BaGaPd (P2_1/c) by r2SCAN+SOC -> density of states within about 0.4 eV of the Fermi energy 0.595 states/eV per atom
AsInS2 (R3m) by r2SCAN -> formation enthalpy -0.17 eV atom⁻¹
ordered In0.5Ga0.5S0.5Se0.5 (Pmn2_1), under biaxial strain of -1% in the (001) plane by GW (G0W0 from PBEsol) -> theoretical E_g 2.14 eV
O6SnTa2 (C2/c) by DD-RSH-CAM -> theoretical E_g 3.59 eV
Mg3MoN4 (Pmn2_1) by PBEsol (remark: doubtful) -> hole effective mass (harmonic mean over directions) 1.662 m_0
pyrite-type ruthenium diselenide by HSE06 -> theoretical lowest direct band-gap energy E_dir 1.419 eV
L10 NiPt (P4/mmm) by LDA (remark: doubtful) -> cell volume per atom 12.4 A^3/atom
CrS4Se2V2 (P3m1), under biaxial strain of +0.75% in the (0001) plane by rev-vdW-DF2 -> cell volume per atom 18.3 A^3/atom
Ba3Nb2O9Sr (P-3m1), -1.2% [11-20] uniaxial strain by MS-PBEl (remark: doubtful) -> hole effective mass (harmonic mean over directions) 1.857 m_0
Ag2Co3Mo2 (R3m) by r2SCAN -> density of states within about 0.2 eV of the Fermi energy 0.664 states/eV per atom, degree of spin polarisation around E_F -12.67 %, largest atomic spin magnetic moment 2.054 μ_B
AgCu5P (P4/mmm) by r2SCAN -> cell volume per atom 13.2 A^3/atom
MnRu2Li (R-3m), at 6 GPa by TASK -> density of states within about 0.4 eV of the Fermi energy 0.898 states/eV per atom, largest atomic spin magnetic moment 2.899 μ_B
Na2O4Pt3 (Immm) by PBEsol -> hole effective mass (harmonic mean over directions) 0.413 m_0
CoCuPt4Ru2 (P4/mmm), under biaxial strain of -0.5% in the (001) plane by HSE06 -> total magnetic moment per atom 1.01 μ_B/atom
thortveitite-type lutetium pyrosilicate, under 4.5 GPa by r2SCAN+D3(BJ)-ATM -> cell volume per atom 12.1 A^3/atom; vs observed: Lu2Si2O7 (C2/m) at ambient pressure: volume = 12.51 Å³/atom (293 K, diffraction)
InO7ScSi2 (Imma), under biaxial strain of -3% in the (001) plane by r2SCAN (remark: doubtful) -> hole effective mass (harmonic mean over directions) 1.465 m_0
NbCu (P4/nmm) by r2SCAN -> formation enthalpy 0.16 eV atom⁻¹
CaTcF6 (R-3), -2% biaxial strain in the (0001) plane by PBEsol -> lattice parameter a 5.764 Å, cell length c 14.85 Å, density 2.937 g/cm^3, ⟨d_NN⟩ 1.961 Å, minimum first-shell coordination distance d_min of Tc 1.924 Å, d_max from Tc to its first coordination shell 1.924 Å
MgAl2SnO6 (P-3m1), at 4.5 GPa by r2SCANh -> lowest photon energy hν with α ≥ 10 μm⁻¹ 6.343 eV, spectral reflectance at 589 nm 7.948 %, index of refraction at 589 nm 1.783, extinction coefficient k at 589 nm 0.048, index of refraction at 193 nm 1.957, extinction coefficient k at 193 nm 0.164
Sr3PtIn3Sn2 (P-62m), +1% uniaxial strain along [0001], other dimensions held by revTPSS -> density of states within about 0.2 eV of the Fermi energy 0.384 states/eV per atom
Sr2B2O5 (Immm) by mBEEF -> conduction-band effective mass 0.62 m_0
ordered AgCl0.5I0.5 (P3m1) by LDA (remark: without LO-TO splitting) -> highest-frequency Γ mode without LO–TO splitting 208 cm^-1
CCr4Ge2N (P-3m1), magnetic moments reversed on every other (11-20) plane by v2-sregTM -> total magnetic moment per atom 0.00 μ_B/atom
AlMg6Sn (P4/mmm), +1.5% equibiaxial strain in (100), other strain components zero by PBEsol -> density of states within about 0.2 eV of the Fermi energy 0.430 states/eV per atom, strain energy 3.345 meV atom⁻¹, mean biaxial stress (tension positive) 1.533 GPa
Ag5F4I (I4/m), under biaxial strain of +0.75% in the (001) plane by HSE06 -> cell volume per atom 18.2 A^3/atom
AlIn4Mg2Sn4Zn (I222), under biaxial strain of -1% in the (010) plane by PET-MAD-S 1.6 (machine-learned potential) -> strain energy 0.727 meV atom⁻¹, mean biaxial stress (tension positive) -0.482 GPa
bismuth scandate (R3m) by PBEsol -> hole effective mass (harmonic mean over directions) 2.572 m_0
ordered NiTe0.5Se1.5 (C2/m) by r2SCAN+D3(BJ) -> cell volume per atom 18.9 A^3/atom
Cu6GaSb (Pmm2) by LDA -> density of states within about 0.2 eV of the Fermi energy 0.269 states/eV per atom
zinc-blende magnesium telluride, -3% [111] uniaxial strain by PBEsol -> median optical transition energy 4.870 eV, strain energy 4.085 meV atom⁻¹, uniaxial stress (+ tensile, − compressive) -1.234 GPa
2H-tungsten ditelluride by LAK -> lowest photon energy hν with α ≥ 10 μm⁻¹ 1.517 eV, spectral reflectance at 589 nm 40.60 %, index of refraction at 589 nm 4.239, extinction coefficient k at 589 nm 1.048, index of refraction at 193 nm 1.429, extinction coefficient k at 193 nm 2.230
Co3NPt (P-4m2) by PBEsol (remark: not the ground state) -> total magnetic moment per atom 0.00 μ_B/atom